Task: estimate the PBE result for ZrN in Immm.
Answer: near-Fermi-level density of states (DOS, window half-width ≈ 0.4 eV) 0.337 states/eV per atom, direction-averaged Drude plasma frequency 8.676 eV and direction-averaged ρλ 6.783 10⁻¹⁶ Ω m²
Experimentally, ZrN (Fm-3m) has a plasma energy of 8.08 eV (film, Drude-Lorentz fit to a published dielectric function).

Task: estimate the r2SCAN result for a neutral B vacancy (V_B) (site 3 of 4) in Ni2CoB3 in Amm2 (36 atoms per supercell).
Answer: near-Fermi-level density of states (DOS, window half-width ≈ 0.4 eV) 0.423 states/eV per atom

Task: estimate the vdW-DF2 result for a neutral Au antisite on the Ag site (Au_Ag) in InAgAu3 in P3m1 (30 atoms per supercell) (remark: doubtful).
Answer: near-Fermi-level density of states (DOS, window half-width ≈ 0.4 eV) 0.293 states/eV per atom

Q: What does PBE give for a Se atom occupying an As lattice site (Se_As) (8-fold site) in Cu4CsAs3 in P4/mmm (1/12 substitution)?
A: The near-Fermi-level density of states (DOS, window half-width ≈ 0.4 eV) is 0.526 states/eV per atom.

Task: estimate the revPBE result for Cd substituting for Au in Au2Bi in Fd-3m (25% Cd).
Answer: near-Fermi-level density of states (DOS, window half-width ≈ 0.4 eV) 0.346 states/eV per atom

Q: What does GFN1-xTB (tight binding) give for a Ga atom occupying a Si lattice site (Ga_Si) (site 3 of 7) in Si7CGe6 in Cm (doped with 7.14% gallium)?
A: The near-Fermi-level density of states (DOS, window half-width ≈ 0.4 eV) is 0.193 states/eV per atom.

Q: What does r2SCAN give for a neutral P vacancy (V_P) in Hf2Si2PI in P4mm (24 atoms per supercell)?
A: The near-Fermi-level density of states (DOS, window half-width ≈ 0.4 eV) is 0.344 states/eV per atom.

Task: estimate the r2SCAN result for TaW3GeSi7 in Cm.
Answer: near-Fermi-level density of states (DOS, window half-width ≈ 0.4 eV) 0.196 states/eV per atom

Q: What does r2SCAN give for a neutral Zr antisite on the Hf site (Zr_Hf) in Nb4ZrHf3N8 in P-6m2 (32 atoms per supercell)?
A: The near-Fermi-level density of states (DOS, window half-width ≈ 0.4 eV) is 0.359 states/eV per atom.

Task: estimate the PBEsol result for Cl substituting for S (next to 3 Ta) in TaMoS4 in P-6m2 (under -1% of biaxial strain in the (0001) plane, 25% Cl) (remark: doubtful: the average over energy may be far from the value at the Fermi level itself, and can even change the other way).
Answer: near-Fermi-level density of states (DOS, window half-width ≈ 0.4 eV) 0.057 states/eV per atom

Task: estimate the PBEsol result for Mo7Ti in Cmmm.
Answer: near-Fermi-level density of states (DOS, window half-width ≈ 0.4 eV) 0.550 states/eV per atom

Q: What does PBEsol give for a neutral Hf vacancy (V_Hf) (next to 1 S, 3 Se and 2 Te) in a sheet of Hf3S2Se2Te2 (27 atoms per supercell)?
A: The near-Fermi-level density of states (DOS, window half-width ≈ 0.4 eV) is 0.259 states/eV per atom.

Task: estimate the PBEsol result for a neutral Hf vacancy (V_Hf) (site 1 of 2) in Zr2Hf3N5 in Immm (30 atoms per supercell).
Answer: near-Fermi-level density of states (DOS, window half-width ≈ 0.4 eV) 0.264 states/eV per atom

Q: What does PBE give for a Sb atom occupying a Ge lattice site (Sb_Ge) (site 2 of 4) in Si8CGe7 in Amm2 (doped with 14.3% antimony)?
A: The near-Fermi-level density of states (DOS, window half-width ≈ 0.4 eV) is 0.155 states/eV per atom.

Q: What does GFN1-xTB (tight binding) give for a Ta atom occupying a Nb lattice site (Ta_Nb) in WNbS4 in R3m (1/4 substitution)?
A: The near-Fermi-level density of states (DOS, window half-width ≈ 0.4 eV) is 0.464 states/eV per atom.

Task: estimate the PBEsol result for an O atom occupying a N lattice site (O_N) (next to 6 Nb) in Nb3TaC2N2 in Pmm2 (doped with 12.5% oxygen).
Answer: near-Fermi-level density of states (DOS, window half-width ≈ 0.4 eV) 0.486 states/eV per atom